Computed values

Task: estimate the DFT-LDA result for Al8CoPtNi2 [C2/m].
Answer: volume 13 Å³/atom

In the lab, unstrained Bi2Se3 (R-3m) shows a volume of 28.38 Å³/atom (diffraction).
Q: What does HSE06 hybrid DFT give for bismuth selenide [P2$_{1}$/m] (biaxially strained by -3% in the (100) plane)?
A: The volume is 32 Å³/atom.

Task: estimate the DFT (PBEsol) result for Ta$_{3}$Mo [P2/m].
Answer: volume 17 Å³/atom

Task: estimate the HSEsol result for Rh2CuAl3 [P4/mmm].
Answer: volume 13 Å³/atom